DFT results

Q: What does PBEsol+D3 give for the (001) surface of SnGeO4 [I41/a] (10.9 Å film)?
A: The calculated smallest direct gap is 0.986 eV.

Q: What does r2SCAN meta-GGA give for the (100) face of MgHg2Te3 (magnesium mercury telluride) [I-4m2] (9.2 Å thick film)?
A: The calculated smallest direct gap is 1.297 eV.

Q: What does PBE+D3(BJ) give for a two-dimensional structure of Sb2Se3 [Pnma] (4 monolayers)?
A: The calculated smallest direct gap is 0.833 eV.
Experimentally, bulk Sb2Se3 (orthorhombic, Pnma) has a smallest direct gap of 1.17 eV (298 K).

Q: What does HSE06 hybrid DFT give for MgSnN2 (magnesium tin nitride) [R3m]?
A: The calculated smallest direct gap is 0.704 eV.
In experiments on MgSnN2 (alloy, Fm-3m), the band gap is 2.3 eV.

Q: What does SCAN give for the (110) face of RbNaClI [P4mm] (6.5 Å thick film)?
A: The calculated smallest direct gap is 4.725 eV.

Task: estimate the HSE06 hybrid DFT result for the (11-20) face of CuPt-ordered InP0.5As0.5 (6.3 Å thick film).
Answer: calculated smallest direct gap 1.477 eV

Q: What does DFT (PBE) give for the (11-20) face of Ge3C [R3m] (3.6 Å thick film)?
A: The calculated smallest direct gap is 0.747 eV.

Q: What does HSE06@PBE give for ordered Cd0.5Mg0.5Te [P3m1]?
A: The calculated smallest direct gap is 1.936 eV.

Q: What does DFT (PBE) give for the (11-20) face of Ga2AlAsSb2 [P3m1] (4.2 Å thick film)?
A: The calculated smallest direct gap is 1.615 eV.

Q: What does optB88-vdW give for the (010) surface of Bi3SbSeTe5 [Cm] (8.6 Å film)?
A: The calculated smallest direct gap is 0.742 eV.

Q: What does HSE06@PBE give for the (100) face of Si3GeSn2 [Imm2] (6.2 Å film with H-terminated surfaces)?
A: The calculated smallest direct gap is 1.675 eV.

Q: What does HSE06 hybrid DFT give for In2GaPAs2 [P3m1]?
A: The calculated smallest direct gap is 0.714 eV.

Task: estimate the HSE06@PBE result for the (0001) surface of corundum-type In2O3 [R-3c] (4.9 Å film).
Answer: calculated smallest direct gap 2.600 eV
Measurements on bulk In2O3 (Ia-3) find a band gap of 2.6 eV.

Q: What does r2SCAN meta-GGA give for a two-dimensional structure of BiTeCl [P63mc] (1-layer)?
A: The calculated smallest direct gap is 2.233 eV.
In the lab, BiTeCl (P63mc) shows a band gap of 0.77 eV (an absorption edge that doping may raise slightly, at 5 K, by infrared transmission, on thin flakes).

Task: estimate the DFT (PBEsol) result for the (010) surface of In2GaAs3 [Cc] (6.3 Å film).
Answer: calculated smallest direct gap 0.708 eV

Task: estimate the rSCAN result for a two-dimensional structure of rhombohedral BN (5 monolayers).
Answer: calculated smallest direct gap 4.726 eV
Measurements on BN (hexagonal (layered), P63/mmc) find a smallest direct gap of 6.42 eV (film, 300 K, photocurrent excitation spectroscopy).